DFT results

| Formula | Symmetry | System | Theory | Remark | Result | observed |
|---|---|---|---|---|---|---|
| NbMnCoAl | #216 | - | SevenNet-0 (machine-learned potential) | - | Hill shear modulus 57.42 GPa; E_Hill 156.4 GPa; elastic constant C11 238.7 GPa; elastic constant C12 163.0 GPa; elastic constant C44 75.92 GPa; Poisson's ratio (Voigt–Reuss–Hill average) 0.361 | - |
| Ga2AlN3 | P3m1 | - | MACE-MPA-0 (machine-learned potential) | - | cell volume per atom 11.3 A^3/atom | - |
| ordered Ga0.5Al0.5N | #166 | +2% equibiaxial strain in (0001) | revPBE+D3 | - | total energy per atom referenced to zero strain 13.71 meV atom⁻¹; average in-plane stress (tensile positive) 11.53 GPa | - |
| Ti2Nb5 | #12 | - | revPBE | - | electronic density of states near the Fermi level (within about 0.2 eV) 1.552 states/eV per atom | - |
| γ-MoC | P-6m2 | +1% uniaxial strain along [0001], other dimensions held | r2SCAN | - | electronic density of states near the Fermi level (within about 0.2 eV) 0.200 states/eV per atom; mean Fermi velocity ⟨v_F⟩ 5.635 10⁵ m/s; total energy per atom referenced to zero strain 2.610 meV atom⁻¹; uniaxial stress (tension positive) 8.508 GPa | - |
| BaSrMnWO6 | F-43m | at 4 GPa | r2SCAN | doubtful: the k-mesh, or the interpolation on it, may be too coarse | largest local magnetic moment (spin contribution) 4.009 Bohr magnetons | - |
| KScTi2O6 | Pmm2 | - | revPBE | doubtful: it includes the strain energy of another functional's geometry | formation energy from the elements -2.77 eV atom⁻¹ | - |
| Ti2CrCN2 | P-3m1 | - | MS2 | - | electronic density of states near the Fermi level (within about 0.2 eV) 0.248 states/eV per atom; spin polarization near the Fermi level -12.67 %; largest local magnetic moment (spin contribution) 2.444 Bohr magnetons | - |
| SiC | P-6m2 | -2% uniaxial strain along [1-100] | GFN1-xTB (tight binding) | doubtful: this method may have relaxed the cell to another structure than the given one | calculated energy gap 2.17 eV | unstrained SiC (4H polytype, P63mc): band gap = 3.26 eV |
| CuGaTe2 | #160 | - | optB88-vdW | - | cell volume per atom 25.0 A^3/atom | - |
| InScO3 | #148 | - | HSEsol | - | calculated E_g (direct) 4.981 eV | - |
| SnReS2Se2 | #156 | uniaxial strain ε = -2% along [11-20] | PBE+D3(BJ) | - | cell volume per atom 20.8 A^3/atom | - |
| SrCaTi2O6 | P4/mmm | at 7.5 GPa | rigid-ion Morse (force field) | - | cell volume per atom 11.3 A^3/atom | - |
| Pt4Bi7Sb | #146 | [1-100]–[11-20] shear strain: +3.6% | SevenNet-l3i5 (machine-learned potential) | - | total energy per atom referenced to zero strain 1.438 meV atom⁻¹; shear stress τ 0.490 GPa | - |
| ZrN | #225 | in the NbN lattice | revPBE | - | compression modulus 388 GPa | unstrained ZrN (Fm-3m): bulk modulus = 248 GPa |
| ordered Hf0.5Zr0.5O2 | #115 | - | AM05 | - | cell volume per atom 11.1 A^3/atom | - |
| Sn3Ge3Si2 | Pmm2 | +1% uniaxial strain along [010] | PET-OMAD-S (machine-learned potential) | - | total energy per atom referenced to zero strain 0.606 meV atom⁻¹; uniaxial stress (tension positive) 0.738 GPa | - |
| cubic perovskite NaSbO3 | - | - | MACE-MPA-0 (machine-learned potential) | - | cell volume per atom 12.5 A^3/atom | NaSbO3 (R-3): volume = 12.92 Å³/atom (diffraction) |
| Ag2CuSn | P3m1 | - | r2SCAN | - | cell parameter a 3.066 Å; c lattice constant 8.905 Å; calculated density 9.115 g/cm³; average nearest-neighbor distance 2.746 Å | - |
| ordered Ge1.5Si1.5N4 | #146 | uniaxial strain ε = +1.5% along [0001] | BLYP | - | calculated energy gap 3.00 eV | - |
| vacancy-ordered double perovskite Cs2SnCl6 | - | (001) plane strained biaxially by +2%, remaining dimensions unchanged | PBE | - | total energy per atom referenced to zero strain 0.975 meV atom⁻¹; average in-plane stress (tensile positive) 0.339 GPa | - |
| CuAsTe | #62 | - | r2SCAN | - | cell volume per atom 24.7 A^3/atom | - |
| TiTa2Si6 | C222 | +1.6% uniaxial strain along [100] | PBEsol | - | electronic density of states near the Fermi level (within about 0.2 eV) 0.235 states/eV per atom; total energy per atom referenced to zero strain 3.947 meV atom⁻¹; uniaxial stress (tension positive) 5.661 GPa | - |
| Y3Sc4InN8 | #6 | - | PBE | - | harmonic mean of the directional hole effective masses 0.439 m_e | - |